First-principles data

CrMo5Zr2N8 (#10) was studied in MACE-MPA-0 (machine-learned potential), where its volume equals 10.5 Å^3/atom. Within DFT-PBEsol, SbSe2 (#15) is found to have a first-shell ⟨d⟩ at the Se site of 2.726 Å. rock-salt VN (Fm-3m) was studied in DFT (LDA), where its electronic density of states near the Fermi level (within about 0.2 eV) equals 0.817 states/eV per atom and its Fermi velocity averaged over the Fermi surface equals 4.592 10⁵ m/s. WMo (#65) was studied in DFT-PBEsol, where its calculated bandgap equals 0.00 eV. BiInCu3Ni3 (#6) (+1% biaxial strain parallel to (001)) was studied in SevenNet-l3i5 (machine-learned potential) (remark: doubtful: it relaxed to a cell whose proportions differ from the given one's by over 8%), where its strain energy equals 1.217 meV per atom and its mean in-plane stress σ_∥ (positive = tensile) equals 1.304 GPa. NbTa2N3 (#155) (+1.6% equibiaxial strain in (10-10), other strain components zero) was studied in DFT (LDA), where its lowest optical-branch frequency at the BZ center (negative for an imaginary mode) equals 212.5 1/cm. Within DFT-r2SCAN, Na3V6N11 (P4bm) (at 4 GPa) is found to have a hole eff. mass (directional harmonic avg.) of 1.542 m₀. PtRu (#187) was studied in optB88-vdW, where its electronic density of states near the Fermi level (within about 0.2 eV) equals 1.456 states/eV per atom and its Fermi velocity averaged over the Fermi surface equals 3.461 10⁵ m/s. MoHfCN (#156) was studied in DFT-PBEsol, where its ΔH_f equals -0.83 eV atom⁻¹. TiSnPb2O6 (#38) was studied in RPBE, where its effective mass of electrons equals 0.46 m₀. NiTiSi (#189) was studied in RPBE, where its ΔH_f equals -0.79 eV atom⁻¹. cubic CdCsCl3 (+2% biaxial strain parallel to (001)) was studied in DFT-PBEsol, where its volume equals 29.0 Å^3/atom. As measured, unstrained CdCsCl3 (Pm-3m) has a volume of 28.12 Å³/atom (diffraction). Within DFT (LDA), CdCl2 (#164) is found to have a calculated bandgap of 3.15 eV. In experiments on CdCl2 (phase not stated), the band gap is 6.7 eV (35 K, approximate, onset of interband transition above exciton peak, reflectance). Within PET-OMat-S+D3(BJ) (machine-learned potential), HfSi2O6 (#21) (pressure: 3 GPa) is found to have a volume of 16.5 Å^3/atom. AlGa3N4 (#156) was studied in PET-OMat-S (machine-learned potential), where its volume equals 11.5 Å^3/atom. FeLiAs (#129) (under uniaxial strain of +0.5% in the [001] direction) was studied in rev-vdW-DF2, where its electronic density of states near the Fermi level (within about 0.2 eV) equals 0.621 states/eV per atom, its spin polarization around the Fermi energy equals -36.43 % and its largest local spin magnetic moment μ_spin equals 0.316 Bohr magnetons.